Simulation summary

Q: What does r²SCAN give for a slab model of the (010) surface of YPtAg (approximately 14 Å thick, indexed in the ordered unit cell, with Lu on the outermost Y sites)?
A: The work function Φ is 2.92 eV.

Task: estimate the r²SCAN result for a neutral vacancy on the Mo sublattice (V<sub>Mo</sub>) (next to 8 Mo) in TaMo<sub>2</sub> (#164) (calculated in a cell of 36 atoms).
Answer: density of states N(E) averaged over approximately E<sub>F</sub> ± 0.4 eV 0.628 states/eV per atom

Q: What does GGA-PBEsol give for a neutral Pd vacancy (site 1 of 3) in Sr2MgPd4Sb3 (P-4m2) (30-atom cell)?
A: The density of states N(E) averaged over approximately E<sub>F</sub> ± 0.4 eV is 0.443 states/eV per atom.

Experimentally, CuI (F-43m) has a volume of 29.08 Å³/atom (diffraction).
Q: What does r²SCAN give for γ-CuI (F-43m)?
A: The volume is 27.3 A^3/atom.

Q: What does r2SCAN+D3(BJ) give for neutral Se on the S site (Se<sub>S</sub>) (site 8 of 8) in ordered HfS<sub>1.6</sub>Se<sub>0.4</sub> (#156) (supercell size: 45 atoms, reference: pure elements)?
A: The ΔE<sub>f</sub> is 0.51 eV.

Q: What does r²SCAN give for TaWCr<sub>2</sub> (#225)?
A: The length of lattice vector a is 6.087 Å, the ρ<sub>calc</sub> is 13.80 g/cc, the average nearest-neighbor distance ⟨d<sub>NN</sub>⟩ is 2.636 Å and the shortest interatomic distance d<sub>min</sub> is 2.636 Å.

Q: What does r2SCAN+SOC give for a neutral C interstitial (C<sub>i</sub>) in InAuCuBi (#156) (supercell size: 36 atoms, reference: pure elements) (remark: doubtful: it includes the strain energy of another functional's geometry)?
A: The ΔE<sub>f</sub> is 3.97 eV.

Q: What does HSE06 give for Al replacing Ta (Al<sub>Ta</sub>) in TiAl3-type TaPd<sub>3</sub> (sublattice concentration 1/9)?
A: The density of states N(E) averaged over approximately E<sub>F</sub> ± 0.4 eV is 0.287 states/eV per atom.

Task: estimate the r²SCAN result for Ca<sub>3</sub>Bi<sub>3</sub>As<sub>2</sub>PSeS<sub>2</sub> (#1).
Answer: volume 26.0 A^3/atom

Task: estimate the LDA result for Li<sub>2</sub>MoOF<sub>5</sub> (#8).
Answer: largest atomic spin magnetic moment 0.821 μB

Q: What does N12-SX give for the (100) surface of Hg3STe2 (I-4m2) (4.5 Å film)?
A: The calculated minimum direct energy gap is 1.531 eV.

Task: estimate the HSE06 result for K3LaF6 (C2/m).
Answer: calculated minimum direct energy gap 7.961 eV

Task: estimate the HSE06 result for HfPd<sub>8</sub>Al<sub>2</sub> (#71).
Answer: density of states N(E) averaged over approximately E<sub>F</sub> ± 0.4 eV 0.253 states/eV per atom

Task: estimate the GGA-PBEsol result for BaSrCuGe (#160).
Answer: density of states N(E) averaged over approximately E<sub>F</sub> ± 0.2 eV 0.819 states/eV per atom, mean Fermi speed 2.607 10⁵ m/s, Voigt–Reuss–Hill shear modulus 7.87 GPa, E<sub>VRH</sub> 20.64 GPa, c<sub>11</sub> 48.03 GPa and c<sub>12</sub> 6.64 GPa

Task: estimate the GGA-PBEsol result for the (10-10) surface plane of Mg<sub>2</sub>Ga (#189) (20.1 Å slab).
Answer: density of states N(E) averaged over approximately E<sub>F</sub> ± 0.2 eV 0.333 states/eV per atom

Q: What does r2SCAN+D3(BJ) give for the (100) surface of RbNa2TaSe4 (I-42m) (11.3 Å film)?
A: The CBM depth below vacuum is 3.75 eV.

Task: estimate the r²SCAN result for the (11-20) surface plane of ordered Cd<sub>0.2</sub>Hg<sub>0.8</sub>Se<sub>0.4</sub>Te<sub>0.6</sub> (#160) (6.8 Å slab).
Answer: specific surface energy 0.19 J m-2

Q: What does HSE06 give for AgCu<sub>2</sub> (#8)?
A: The density of states N(E) averaged over approximately E<sub>F</sub> ± 0.4 eV is 0.234 states/eV per atom.

Task: estimate the HSE06 result for ordered Hf<sub>0.5</sub>ZrTi<sub>0.5</sub>SO<sub>3</sub> (#5) (remark: doubtful: the cell and its end members may not have kept one structure).
Answer: energy of mixing ΔE<sub>mix</sub> (reference states: HfZr<sub>2</sub>TiO<sub>8</sub> and HfZr<sub>2</sub>TiS<sub>8</sub>, both in space group C222) 232.2 meV per atom

Q: What does rMS-RPBEl give for the (001) surface of SrLaCo (Cmcm) (9.8 Å film)?
A: The work function Φ is 2.06 eV.

Q: What does MGGAC give for the neutral H self-interstitial (H<sub>i</sub>) in Sr<sub>2</sub>PtH<sub>6</sub> (#64) (calculated in a cell of 36 atoms)?
A: The calculated HOMO-LUMO gap is 0.000 eV.

Q: What does SCAN give for In<sub>3</sub>LaY<sub>2</sub>Ga<sub>3</sub> (#38) (remark: doubtful: it includes the strain energy of another functional's geometry)?
A: The formation enthalpy is -0.67 eV/atom.

Task: estimate the BLYP result for the neutral Al self-interstitial (Al<sub>i</sub>) in Ba<sub>2</sub>ZnAl<sub>7</sub> (#115) (supercell size: 40 atoms, reference: pure elements) (remark: doubtful: it includes the strain energy of another functional's geometry).
Answer: ΔE<sub>f</sub> 1.73 eV

Task: estimate the GGA-PBEsol result for Fe substituting for Ge (site 2 of 2) in SnGe3O8 (C2/m) (1 in 9) (remark: doubtful: two programs disagree under PBEsol).
Answer: substitution energy E<sub>sub</sub> 1.63 eV